L12 Pd3Sc (#221) | DFT-PBE | electronic density of states near the Fermi level (within about 0.2 eV) 0.640 states/eV per atom | mean Fermi speed 3.740 10⁵ m/s | direction-averaged ωp 4.697 eV | orientationally averaged ρλ figure of merit 11.66 10⁻¹⁶ Ω m²
AlGa3In2N6 (#8), +0.75% biaxial strain in the (100) plane | DFT-PBEsol | distance from In to its farthest first-shell neighbor 2.180 angstrom | (100) out-of-plane strain -0.371 %
GeBiSbTe4 (#160) | DFT (LDA) | volume per atom 30.5 Å³/atom
LiOH (lithium hydroxide) (#129), +1% biaxial strain in the (001) plane | HSE06@PBE | calculated Eg^dir 6.176 eV
MnFe2Co2Ni7 (Amm2), -1.2% biaxial strain in the (001) plane | DFT-PBEsol | unit-cell parameter a 3.497 angstrom | b-axis lattice constant 4.844 angstrom | unit-cell edge length c 14.83 angstrom | density ρ 9.195 g/cm3 | ⟨dNN⟩ 2.417 angstrom | d_min(Fe–first shell) 2.422 angstrom
Al2PAs (P-4m2) | PET-OMAD-S (machine-learned potential) | bulk modulus B0 76 GPa
PtSnS2Se2 (#156), -1.2% uniaxial strain along [1-100] | MACE-MPA-0+D3(BJ) (machine-learned potential) | E_strain 1.096 meV per atom | uniaxial stress σ (positive in tension) -1.316 GPa
AlGa3InP5 (#160), +1.5% biaxial strain in the (0001) plane | HSE03 | calculated Eg^dir 1.735 eV
NiIrPt2Si4 (#6) | MACE-MPA-0 (machine-learned potential) | shear modulus (VRH average) 82.20 GPa | E_VRH 215.6 GPa
ordered Ga0.25Al0.75N (#8), +1% biaxial strain in the (001) plane | DFT-PBEsol | reciprocal of the direction-averaged inverse hole effective mass 0.674 m_0 | E_strain 2.421 meV per atom | mean biaxial stress (tension positive) 3.703 GPa
Al3Ga4Sb7 (#160) | DFT-r2SCAN | volume per atom 29.1 Å³/atom
ScInN2 (R-3m), -2% biaxial strain in the (0001) plane | DFT-PBEsol | (0001) out-of-plane strain 1.154 %
alpha-germanium telluride (#160) | optB88-vdW | elastic tensor component C33 38.35 GPa | elastic tensor component C44 26.25 GPa | νH 0.226 | aggregate compressional wave velocity VP 3.349 km/s | polycrystalline shear wave velocity 1.994 km/s | Debye characteristic temperature from elastic data 214.9 K; vs measured: Poisson's ratio 0.27 (resonant ultrasound spectroscopy at room temperature), longitudinal speed of sound 3437 m/s, transverse speed of sound 1.8 km/s (polycrystal, resonant ultrasound spectroscopy), Debye temperature 166 K (calorimetric, low-temperature limit)
Sn3In (#225) | DFT-r2SCAN (remark: doubtful) | mean Fermi speed 11.00 10⁵ m/s
GaIn3AsSb3 (#8), +1.5% uniaxial strain along [100], other dimensions held | DFT-PBEsol | E_strain 1.869 meV per atom | uniaxial stress σ (positive in tension) 1.299 GPa
WTiO5 (#31) | DFT-r2SCAN (remark: doubtful: it includes the strain energy of another functional's geometry) | enthalpy of formation -2.66 eV/atom